{"compound": "Mg₂VI₆", "space_group": "P3̄1m", "system": "two-dimensional structure, 1-layer", "method": "r2SCAN+D3(BJ)", "VBM depth below vacuum [eV]": 5.48}
{"compound": "SnInSbTe₄", "space_group": "R3m", "system": "two-dimensional structure, 1-layer", "method": "rev-vdW-DF2", "remark": "doubtful", "VBM depth below vacuum [eV]": 5.35}
{"compound": "Sr₂ZnPAs", "system": "(100) thin film, approximately 14 Å thick, indexed in the unit cell of the ordered structure", "method": "HSE06", "VBM depth below vacuum [eV]": 3.44}
{"compound": "In₄Al₃GaS₆Se₂", "system": "two-dimensional structure", "method": "LDA", "remark": "doubtful", "VBM depth below vacuum [eV]": 6.48}
{"compound": "Mg₃SeTe₂", "space_group": "Cc", "system": "(010) slab, 20.0 Å slab", "method": "BLYP", "VBM depth below vacuum [eV]": 5.53}
{"compound": "Sc₂InAl₂N₅", "space_group": "Imm2", "system": "(010) slab, 6.6 Å slab", "method": "r2SCAN+D3(BJ)-ATM", "VBM depth below vacuum [eV]": 4.24}
{"compound": "BeAg₂SnS₄", "space_group": "I4̄2m", "system": "(100) slab, 13.1 Å slab", "method": "HISS", "VBM depth below vacuum [eV]": 6.19}
{"compound": "Mo₂SSe₂Te", "system": "two-dimensional structure", "method": "HSE06", "remark": "doubtful", "VBM depth below vacuum [eV]": 5.35}
{"compound": "AgHS", "space_group": "Ama2", "system": "(110) slab, 10.8 Å slab", "method": "LDA", "VBM depth below vacuum [eV]": 5.43}
{"compound": "B4CO4", "space_group": "I-4", "system": "(110) surface, 4.0 Å film", "method": "LDA", "VBM depth below vacuum [eV]": 7.77}
{"compound": "WTiO₄", "space_group": "P2₁2₁2", "system": "(010) slab, 9.9 Å slab", "method": "r2SCAN", "VBM depth below vacuum [eV]": 5.17}
{"compound": "Ga₂Ti₂O₇", "space_group": "P2₁/c", "system": "(010) slab, 9.8 Å slab", "method": "HSE06", "VBM depth below vacuum [eV]": 8.33}
{"compound": "Cd₂Hg₂STe₃", "space_group": "Cm", "system": "(010) slab, 9.0 Å slab", "method": "HSE06", "VBM depth below vacuum [eV]": 5.74}
{"compound": "SrBi₂O₆", "space_group": "P3̄1m", "system": "(112̄0) slab, 11.2 Å slab", "method": "LDA", "VBM depth below vacuum [eV]": 7.22}
{"compound": "InGa₃Se₄", "space_group": "Cm", "system": "two-dimensional structure, 1-layer", "method": "r2SCAN+D3(BJ)", "remark": "doubtful", "VBM depth below vacuum [eV]": 6.15}
{"compound": "Ge3Si", "space_group": "I-42d", "system": "(110) surface, 4.0 Å film, hydrogen-capped", "method": "HISS", "VBM depth below vacuum [eV]": 5.57}
{"compound": "Cs₃GaF₆", "space_group": "R3̄", "system": "(112̄0) slab, 13.4 Å slab", "method": "optPBE-vdW", "VBM depth below vacuum [eV]": 6.88}
{"compound": "ScCuSnS₃", "space_group": "Cmc2₁", "system": "(110) slab, 10.8 Å slab", "method": "PBEsol", "VBM depth below vacuum [eV]": 5.11}
{"compound": "ScOCl", "system": "I substituting for Cl in a sheet, 1 in 8", "method": "r2SCAN", "remark": "doubtful", "VBM depth below vacuum [eV]": 7.42}
{"compound": "TiS₂I₂", "system": "point defect Cl_S (site 1 of 2) in a sheet, sublattice concentration 1/12", "method": "vdW-DF-C09", "remark": "doubtful", "VBM depth below vacuum [eV]": 5.33}
{"compound": "CdTe", "space_group": "Pnma", "system": "(110) slab, 7.9 Å slab", "method": "HSE06", "VBM depth below vacuum [eV]": 5.67, "measured": "CdTe (F-43m): ionisation energy = 5.78 eV ((110) face)"}
{"compound": "hexagonal diamond Si", "space_group": "P6₃/mmc", "system": "(101̄1) slab, 13.2 Å slab, dangling bonds saturated with H", "method": "r2SCAN", "VBM depth below vacuum [eV]": 4.66}
{"compound": "LaBr3", "system": "(0001) film, about 11 Å thick, with I for the outermost Br", "method": "LDA", "VBM depth below vacuum [eV]": 6.27}
{"compound": "Ba₂ThAg₂Se₅", "space_group": "C2/m", "system": "(010) slab, 8.7 Å slab", "method": "HISS", "VBM depth below vacuum [eV]": 5.47}